Calculated properties

Task: estimate the rev-vdW-DF2 result for Sc2Ge2Te5 (P-3m1) (-1.2% biaxial strain in the (0001) plane).
Answer: volume 28.1 Å³/atom

When CoB (Pnma) is measured, the volume is 7.86 Å³/atom (diffraction).
Q: What does PBEsol give for hexagonal CoB (cobalt monoboride) (P63/mmc, No. 194)?
A: The volume is 7.9 Å³/atom.

Task: estimate the PBEsol result for Pb8Se7Te (C2/m).
Answer: volume 28.9 Å³/atom

In experiments on unstrained RbScO2 (P63/mmc), the volume is 14.63 Å³/atom (diffraction).
Q: What does PBE give for RbScO2 (P63/mmc) (-3% biaxial strain in the (0001) plane)?
A: The volume is 14.3 Å³/atom.